Calculated properties

| Formula | Symmetry | Case | experiment | Theory | Remark | Volume per atom [Å³ per atom] |
|---|---|---|---|---|---|---|
| PdNiGe2 | Pmn21 | -0.8% biaxial strain in the (010) plane | - | MACE-MPA-0 (machine-learned potential) | - | 15 |
| NiSi2 | Fm-3m, No. 225 | - | volume = 13.17 Å³/atom (diffraction) | AM05 | - | 13 |
| Y2In3BN6 | Cm | - | - | PET-OMat-S (machine-learned potential) | - | 15 |
| Pb2ZrHfO6 | Pmm2, No. 25 | (001) in-plane biaxial strain of -1% | - | PBEsol | - | 14 |
| TaTiN | P4/nmm, No. 129 | (100) in-plane biaxial strain of +0.5% | - | PBE | - | 13 |
| Cd4Pb2S3Se3 | P3m1, No. 156 | - | - | LDA | - | 29 |
| Ga3Al4As7 | R3m, No. 160 | R3m chemical order, 43% hetero-pairs | - | PET-OMAD-S+D3(BJ) (machine-learned potential) | - | 22 |
| PdNiGeSi | Pmn2_1, No. 31 | - | - | PBE | - | 14 |
| WMo2Si6 | C222 | -1.5% biaxial strain in the (010) plane | - | SevenNet-0 (machine-learned potential) | - | 13 |
| Ag2MgHgAs2S6 | P1, No. 1 | - | - | PBEsol | - | 21 |
| SnSi4C3Ge2 | R3m | at 2 GPa | - | PET-MAD-S 1.6 (machine-learned potential) | - | 15 |
| fluorite-type CoSi2 | Fm-3m | +1% biaxial strain in the (001) plane | unstrained CoSi2 (Fm-3m): volume = 12.87 Å³/atom (diffraction) | GFN1-xTB (tight binding) | - | 14 |
| GaP | - | - | volume = 20.24 Å³/atom (diffraction) | PBEsol | - | 21 |
| Ge2NPO | Cc, No. 9 | (001) in-plane biaxial strain of +1.2% | - | PET-OMat-S (machine-learned potential) | - | 17 |
| Ba3Si4 | P4_2/mnm, No. 136 | (110) in-plane biaxial strain of -0.75% | - | PET-MAD-S 1.6+D3(BJ) (machine-learned potential) | - | 30 |
| ordered Bi2Te0.5Se0.5 | P-3m1, No. 164 | - | - | r2SCAN+D3(BJ) | - | 32 |
| LiLaMo2O8 | I-4, No. 82 | at p = 8 GPa | - | PBEsol | - | 12 |
| MgMn5O8 | C2, No. 5 | - | - | PBE+U | - | 12 |
| C3Si7 | Imm2, No. 44 | - | - | GFN1-xTB (tight binding) | doubtful: it relaxed to a cell whose proportions differ from the given one's by over 8% | 15 |
| SrMnPt | Imma, No. 74 | - | - | PBE | not the ground state | 21 |
| CoAgCuAl | I-4m2, No. 119 | (001) in-plane biaxial strain of +2% | - | PET-OMat-S (machine-learned potential) | - | 14 |
| SnBi2Se4 | Cccm | - | - | PET-MAD-S 1.6 (machine-learned potential) | - | 29 |
| NaH4BO4 | P21/c | at 2 GPa | NaH4BO4 (P21/c) at ambient pressure: volume = 8.88 Å³/atom (diffraction) | PBE+D3(BJ) | - | 8 |
| MnFeB2 | P2_1/m, No. 11 | (001) in-plane biaxial strain of -0.5% | - | MACE-MPA-0 (machine-learned potential) | - | 8 |
| In2GaN3 | Pm | +1.2% uniaxial strain along [010] | - | PBEsol | - | 14 |
| B1 PbSe | - | (111) in-plane biaxial strain of +0.5% | unstrained PbSe (Fm-3m): volume = 28.45 Å³/atom (120 K, diffraction) | LDA | - | 28 |
| B2 ScRu | Pm-3m | +1.5% biaxial strain in the (001) plane | unstrained ScRu (Pm-3m): volume = 16.43 Å³/atom (diffraction) | PBEsol | - | 16 |
| cubic PbTiO3 | Pm-3m | at 16 GPa | PbTiO3 (P4mm) at ambient pressure: volume = 12.68 Å³/atom (298 K, diffraction) | r2SCAN | - | 11 |
| ordered Sn0.2Si0.3Ge0.5 | I-4m2, No. 119 | uniaxial [110] strain of -2.4% | - | SevenNet-l3i5 (machine-learned potential) | - | 24 |
| ordered HgSe0.5Te0.5 | R3m, No. 160 | uniaxial [0001] strain of +2% | - | PBE | - | 34 |
| ordered Hf0.5Zr0.5S2 | P-3m1, No. 164 | (0001) in-plane biaxial strain of +3% | - | PBE+D3(BJ) | - | 23 |
| 2H-InAs | - | (0001) in-plane biaxial strain of -3% | unstrained InAs (F-43m): volume = 27.79 Å³/atom (diffraction) | PET-OMAD-S (machine-learned potential) | - | 27 |